K3Sn5Cl3F10 (Cmcm): calculated and measured properties

Volume
- calculated, r2SCAN+rVV10: 19.57 Å³/atom
- experiment: 20.22 Å³/atom (173 K, diffraction)